Calculated properties

## antiferroelectric KCN
AM05 results
a-axis length: 4.239 angstrom
b-axis length: 6.217 angstrom
c-axis lattice parameter: 5.318 angstrom
measured: a = 4.192 Å (5 K, neutron powder diffraction, on the paper's own axes)

## cubic ZrO2
r2SCAN+D3 results
a-axis length: 5.077 angstrom
measured: a = 5.11 Å (cubic)

## CsCl-type RhY
r2SCAN+rVV10 results
spin moment at the Rh site: 0.00 Bohr magnetons

## alpha-NaVO3 (space group C2/c)
PBE0 results
computed band-gap energy: 5.80 eV
measured: band gap = 3.1 eV (powder, 295 K, diffuse reflectance)